DFT results

| Compound | Symmetry | System | Functional | Remark | Result | observed |
|---|---|---|---|---|---|---|
| amorphous phase of In-Ga-Zn-O with 3:1:1 cation stoichiometry | - | O atom (bonded to 2 In and 1 Zn; 3.41 Å from the defect) at interstitial H (charge -1; as a hydroxyl; nearest metals In at 2.7 Å, In at 2.7 Å, In at 2.9 Å, In at 3.0 Å and Ga at 3.0 Å) | HSE06 on r²SCAN geometries | such values missed their lab check; a learned potential made the glass; metals trap two of the electrons, and in HSE06 such forms are almost never as stable as charge +1 | ¹⁷O quadrupolar coupling constant C_Q 3.71 MHz | - |
| sapphire (alumina) | - | Al interstitial (Alᵢ), charge 0, spin 1/2, about C3 symmetry, nucleus: Al with 3 O at 1.80 Å and 1 Al at 2.24 Å, part of the defect, 2.42 Å from the atom with the most spin | HSE06 hybrid DFT | the state is in doubt; the isotropic part lacks core polarization | ²⁷Al isotropic hyperfine coupling constant 385 MHz; axial part b of the aluminum-27 hyperfine interaction (A∥ = A_iso + 2b) 44.0 MHz | - |
| CHF₃/Cu(111), clean surface | - | adsorbed without dissociation, 1.14/nm² | r²SCAN+rVV10 | - | surface deformation energy 0.00 eV; deformation energy of the adsorbate 0.00 eV; ΔE_int of the deformed adsorbate and slab -0.23 eV; non-local dispersion part of the adsorption energy -0.16 eV; adsorption ΔZPE 0.00 eV; maximum harmonic frequency of the adsorbate 3062 cm⁻¹ | - |
| H₃O⁺-assisted cleavage of the Si–N bond of Si(NH₂)₃-N(SiH₃)₂ (a Si3N4 model cluster) by HF in water | - | associative mechanism, 3 additional explicit waters, preformed etchant complex at 1 mol/L | LC-ωPBE-D3(BJ)/SMD//B3LYP-D4 | this method missed its lab check; in ωB97M-V/SMD it lies below a neighboring minimum, so is no barrier from that side | ΔG‡ of TS2 (2 H transfers) measured from the separated reactants at 25 °C -49.6 kJ mol⁻¹; free energy of the H-transfer transition state TS3 relative to the isolated reactants at 25 °C -94.2 kJ mol⁻¹ | - |
| the gas-phase ion-pair formation e⁻ + MoF4Cl → MoF4⁺ + Cl⁻ + e⁻ | - | - | CCSD(T)//ωB97X-D3(BJ) | not checked against measurements; some of this molecule's thresholds have a large triples correction | thermochemical threshold at 0 K 8.65 eV | - |
| polar orthorhombic (Pca21) Hf0.5Zr0.5O2 with Ce on 3.12% of the cation sites | - | stress-free, one quasi-random Zr16Hf15CeO64 cell | DFT (PBEsol) | - | mean static dielectric constant at fixed strain 25.0; long-axis (a) static dielectric constant, strain-clamped 21.8; ε22(0), electronic plus ionic, at fixed strain 27.4; low-frequency dielectric constant along [001], the polar axis, at constant strain 25.7 | - |
| gaseous ZnEt(NEt2)⁻ | - | doublet, anion of: (diethylamido)(ethyl)zinc | ωB97X-D3(BJ) | the ion is at best metastable | E_ZPE 5.458 eV | - |
| interstitial O in amorphous InGaZnO4 (cooled at 3 K/ps) | - | charge -2, as an oxide ion, with O bonded to Zn at 1.95 Å, Zn at 1.99 Å, Zn at 2.09 Å, In at 2.20 Å | r2SCAN meta-GGA | a learned potential made the glass | highest local vibrational mode frequency of the defect (harmonic, frozen host) 528 cm⁻¹; AIM charge q(O) of that atom -1.27 e | - |
| clean TiN(100) | - | F atom (bonded to C, and to Ti of the surface; one of 2 alike) of intact adsorbed CF3COOH, at a coverage of 0.86/nm² | r²SCAN on r²SCAN+rVV10 geometries | at best metastable, as a reacted form is lower | atoms-in-molecules (AIM) charge on F in the ground state -0.68 e; net Bader charge of the core-ionized fluorine atom, core-hole charge included 0.00 e; ΔN_Bader of the adsorbate (core-hole state minus ground state, overestimates charge transfer) 0.47 | - |
| wurtzite AlN with charge-compensating vacancies on 4.17% of cation sites and 4.17% of N sites | - | stress-free conditions, Al₄₆N₄₆ computational cell, 48 formula units reversing polarization by the lowest-barrier unconstrained path located | HSE06 on r²SCAN+rVV10 geometries | - | calculated energy gap (at the transition state) 3.52 eV | - |
| OH-terminated amorphous Ta₂O₅ (4.7 OH nm⁻²) | - | reaction O-H* + Hf(NMe2)4 → O-Hf(NMe2)3* + HNMe2 (Hf(NMe2)4 = tetrakis(dimethylamido)hafnium) at a full inhibitor layer of (dimethylamino)trimethylsilane (bound by SiMe3(NMe2) + H* → SiC3H9* + C2H7N; 3.9 per nm²), less one molecule per cell,, supercell area of 1.27 nm² | HSE06-D3(BJ)//r²SCAN+rVV10 | not checked against measurements; one patch of a glass that a learned potential made; the slab has a lower form | energy change of reaction from isolated reactants to adsorbed products -0.77 eV; reaction energy from the separated reactants to the separated products -0.94 eV | - |
| Nb3B4 | Immm | axes a < b < c | r2SCAN meta-GGA | - | a 3.144 Å; unit-cell parameter b 3.304 Å; length of lattice vector c 14.093 Å | a = 3.137, b = 3.305, c = 14.82 Å (diffraction, on the paper's own axes) |
| gas-phase dissociative ionization e⁻ + Ti(OiPr)3 → Ti(OiPr)2 + OiPr⁺ (rearranged) + 2 e⁻ | - | - | r²SCAN-D4//ωB97X-D3(BJ) | not checked against measurements | thermochemical threshold at 0 K 10.35 eV | - |
| tungsten disilicide (WSi₂) | I4/mmm, tetragonal | free-standing (110) nanofilm (thickness 0.91 nm), number of atomic layers N = 4 | RPBE on rescaled r²SCAN geometries | this method missed its lab check on elements' work functions | work function 4.23 eV | - |
| bare W(110) | - | surface W atom (bonded to H and 10 W, and to Si of the adsorbate; 0.1 Å above the adsorbate-free surface's top heavy atom; one of 4 alike) beside reacted Si2H6 (split into 2 × SiH3 (on W)), coverage 0.88 per nm² | r²SCAN ΔSCF on r²SCAN+rVV10 geometries | its lab check passed, but had no case like this; other products may be lower | binding energy Eb of the tungsten 4f7/2 level with respect to the Fermi energy after calibration to one experimental line 31.09 eV; tungsten 4f7/2 core-electron binding energy shift (ΔCEBE) from the same level in the substrate -0.30 eV; initial-state term of ΔEB(W 4f7/2) relative to the substrate line -0.28 eV; ΔBE_final(W 4f7/2) vs. substrate peak -0.02 eV | - |
| sinoite (disilicon dinitride oxide) | - | F dopant on an O site next to antisite O on the N sublattice (F_O–O_N), charge -2, atom: Si with 1 O at 1.76 Å, 1 F at 1.81 Å, 2 N at 1.94 to 1.97 Å and 2 Si at 2.38 to 2.40 Å, 1.2 Å from the defect | r²SCAN ΔSCF | such values missed their lab check; the frozen core may make Si's shifts 10 to 20% too large | Si 2p core-electron binding energy shift (ΔCEBE) relative to the pristine lattice -2.41 eV; Si 2p BE shift due to initial-state effects, relative to the perfect lattice -1.78 eV; screening contribution to the Si 2p binding-energy shift with respect to the pristine crystal -0.63 eV | - |